Q: What does PET-OMat-S (machine-learned potential) give for MnPd5As (space group P4/mmm) (-2% biaxial strain in the (001) plane) (remark: not the ground state)?
A: The atomic volume is 15.6 Å³ per atom.

Task: estimate the optB88-vdW result for MgSnO2 (space group Imma).
Answer: atomic volume 17.7 Å³ per atom

Task: estimate the SevenNet-l3i5 (machine-learned potential) result for Ir3Pb7 (space group Im-3m, no. 229).
Answer: atomic volume 24.6 Å³ per atom

Q: What does PET-OMAD-S+D3(BJ) (machine-learned potential) give for Mg3Cd3Se4Te2 (space group P3m1, no. 156)?
A: The atomic volume is 28.2 Å³ per atom.

Q: What does MACE-MPA-0 (machine-learned potential) give for BaSnCuSe3 (space group P21/m, no. 11) ((010) plane strained biaxially by +2%)?
A: The atomic volume is 29.2 Å³ per atom.

Task: estimate the r2SCAN meta-GGA result for ZnPb4S4Se (space group P1).
Answer: atomic volume 26.2 Å³ per atom

Q: What does r2SCAN meta-GGA give for SrBi2SnO6 (space group R3, no. 146) ((10-10) plane strained biaxially by -0.8%)?
A: The atomic volume is 16.3 Å³ per atom.

Q: What does r2SCAN meta-GGA give for post-perovskite MgGeO3 (space group Cmcm)?
A: The atomic volume is 9.1 Å³ per atom.
Experiment gives MgGeO3 (C2/c) a volume of 10.88 Å³/atom (293 K, diffraction).

Task: estimate the HISS result for ZrTa2SiC4 (space group P3m1).
Answer: atomic volume 13.5 Å³ per atom

Task: estimate the MACE-MPA-0 (machine-learned potential) result for SrMgAg2Au3 (space group C2, no. 5).
Answer: atomic volume 21.0 Å³ per atom

Q: What does DFT-LDA give for TiPt2S2Se4 (space group Cm, no. 8)?
A: The atomic volume is 19.4 Å³ per atom.

Task: estimate the SevenNet-l3i5 (machine-learned potential) result for Cr4TiSe8 (space group P-3m1, no. 164).
Answer: atomic volume 20.7 Å³ per atom

Task: estimate the WC result for Zn2BiI (space group P4/mmm, no. 123).
Answer: atomic volume 24.6 Å³ per atom

Q: What does r2SCAN+D4 give for nitronium nitrate (N2O5) (space group P63/mmc, no. 194)?
A: The atomic volume is 11.3 Å³ per atom.
Measurements on it find a volume of 11.89 Å³/atom (diffraction).

Task: estimate the CHGNet 0.3.0 (machine-learned potential) result for Cu2VAlO4 (space group P-3m1, no. 164).
Answer: atomic volume 10.9 Å³ per atom

Task: estimate the DFT (PBEsol) result for Fe2Ni9Si (space group P4/mmm).
Answer: atomic volume 10.5 Å³ per atom